Calculated properties

EuSc2O4 (space group Pnma) by PBE+U => largest atomic spin magnetic moment 6.720 μB
BaMnPBi (space group I4/mmm) by DFT-LDA => largest atomic spin magnetic moment 3.412 μB
MnHfO2Br2 (space group Pmm2) by vdW-DF-C09 => largest atomic spin magnetic moment 4.483 μB
MnNiZn2Te4 (space group Pmm2, #25), biaxially strained by +2% in the (001) plane by GGA-PBEsol (remark: doubtful) => largest atomic spin magnetic moment 3.943 μB
Ni22InB6 (space group F-43m, #216) by GGA-PBE => largest atomic spin magnetic moment 0.330 μB
Ba2YV3O8 (space group Cmmm, #65) by PBE+U => largest atomic spin magnetic moment 1.880 μB
Sr2MgMn2F10 (space group C2/m, #12) by r²SCAN => largest atomic spin magnetic moment 4.610 μB
KV6O15F (space group Amm2) by PBE+U => largest atomic spin magnetic moment 0.550 μB
MgCuO2 (space group P-6m2, #187) by WC (remark: doubtful) => largest atomic spin magnetic moment 0.217 μB
ScBi2FeO6 (space group R3), +1.5% biaxial strain in the (0001) plane by GGA-PBEsol (remark: not the ground state) => largest atomic spin magnetic moment 3.688 μB, strain energy per atom 5.090 meV atom⁻¹, ⟨σ_∥⟩ (tension positive) 4.174 GPa
K2InNiP2 (space group Cmce, #64) by GGA-PBE => largest atomic spin magnetic moment 0.000 μB
CuMnO3 (space group R-3, #148) by r²SCAN => largest atomic spin magnetic moment 3.070 μB
FeLa2BiO6 (space group R-3), +1.6% uniaxial strain along [1-100] by GGA-PBE => largest atomic spin magnetic moment 4.122 μB
Mg2VFe3O8 (space group C2/m, #12) by r²SCAN => largest atomic spin magnetic moment 4.110 μB
CoNi3O4 (space group P2/m, #10), +1.5% strain along [100], no Poisson relaxation by GGA-PBEsol => largest atomic spin magnetic moment 2.301 μB, strain energy per atom 1.758 meV atom⁻¹, σ (uniaxial, tension positive) 4.453 GPa
CuV2O6 (space group P-1), -0.75% biaxial strain in the (010) plane by GGA-PBE => largest atomic spin magnetic moment 0.672 μB; vs observed: unstrained CuV2O6 (triclinic, P-1): ordered moment 0.72 μB (for Cu, 0 K, powder neutron diffraction with NMR extrapolation)
BaB2CrO6 (space group R-3, #148) by PBE+U => largest atomic spin magnetic moment 2.620 μB
CeOTe (space group P3m1, #156), biaxially strained by -1.6% in the (11-20) plane by GGA-PBE => largest atomic spin magnetic moment 0.135 μB, strain energy per atom 1.695 meV atom⁻¹, ⟨σ_∥⟩ (tension positive) -0.664 GPa
CsRbMnCl4 (space group I4mm, #107), spins antiparallel between neighbouring (101) planes by GGA-PBE => largest atomic spin magnetic moment 4.428 μB, E − E_FM (FM-initialized reference) -35.95 meV per Mn atom
NaCuCoO2 (space group Pnma, #62) by r²SCAN => largest atomic spin magnetic moment 2.170 μB
rhodochrosite (manganous carbonate) (space group R-3c, #167) by r²SCAN => largest atomic spin magnetic moment 4.551 μB; vs observed: ordered moment 5 μB (calcite, for Mn)
NaMnAs (space group P4/nmm, #129), biaxially strained by -2.4% in the (110) plane by GGA-PBEsol => largest atomic spin magnetic moment 3.258 μB, strain energy per atom 7.183 meV atom⁻¹, ⟨σ_∥⟩ (tension positive) -2.584 GPa; vs observed: unstrained NaMnAs (tetragonal Cu2Sb-type, P4/nmm): ordered moment 4 μB (powder, for Mn, neutron diffraction)
rhombohedral chromium sesquiselenide, biaxially strained by -1.2% in the (0001) plane by WC => largest atomic spin magnetic moment 3.335 μB; vs observed: unstrained Cr2Se3 (R-3): ordered moment 2.6 μB (for Cr, 6.5 K, quoted from the magnetic structure study of Adachi et al.)
cadmium iron oxide (space group I4_1/amd, #141), biaxially strained by -2% in the (001) plane by GGA-PBE => largest atomic spin magnetic moment 3.679 μB